Simulation summary

With DFT-LDA, we obtain for CaOs2Al3 (space group P4/mmm) a V/N of 16 Å^3/atom.
With optB88-vdW, we obtain for Li3NbO4 (space group I4/mmm) a V/N of 9 Å^3/atom. Measurements on Li3NbO4 (C2/m) find a volume of 9.39 Å³/atom (20 K, diffraction).
With AM05, we obtain for cubic W6PtAl (space group Pm-3) a V/N of 15 Å^3/atom.
Calculations on monoclinic Ir3Ni2 (space group C2/m) with DFT-LDA yield a V/N of 12 Å^3/atom.
With SevenNet-0 (machine-learned potential), we obtain for orthorhombic TaSi (space group Pnma) (+0.5% axial strain in the [001] direction) a V/N of 15 Å^3/atom.
Calculations on rhombohedral InCu3O2 (space group R-3m) (at 15 GPa) with MACE-MPA-0 (machine-learned potential) (remark: doubtful: it relaxed to a cell whose proportions differ from the given one's by over 8%) yield a V/N of 13 Å^3/atom.
With r2SCAN+D3(BJ), we obtain for α-KrF2 (at 4 GPa) a V/N of 15 Å^3/atom.
With LAK, we obtain for cubic VW (space group Pm-3m) a V/N of 15 Å^3/atom.
Calculations on cubic HfRuRhGa (space group F-43m) with rev-vdW-DF2 yield a V/N of 15 Å^3/atom.
Calculations on BeCuAgGeTe4 (space group I-4) with DFT (PBEsol) yield a V/N of 27 Å^3/atom.
With rev-vdW-DF2, we obtain for tetragonal Ca3W2As6 (space group I4/mmm) a V/N of 25 Å^3/atom.
Calculations on Heusler ZrPd2In with r2SCAN+D3(BJ)-ATM yield a V/N of 18 Å^3/atom.
Calculations on rhombohedral Al2O3 (space group R3m) (+1.2% (10-10) biaxial strain) with rigid-ion Morse (force field) yield a V/N of 9 Å^3/atom. When unstrained Al2O3 (R-3c) is measured, the volume is 8.50 Å³/atom (diffraction).
Calculations on cubic ordered Zn0.25Cd0.75S (space group Pm-3m) with DFT (PBEsol) yield a V/N of 19 Å^3/atom.
With rVV10, we obtain for half-Heusler LiZnN a V/N of 10 Å^3/atom. As measured, LiZnN (F-43m) has a volume of 9.67 Å³/atom (diffraction).
Calculations on tetragonal Rh2AuAl (space group P4/mmm) with r2SCAN meta-GGA yield a V/N of 15 Å^3/atom.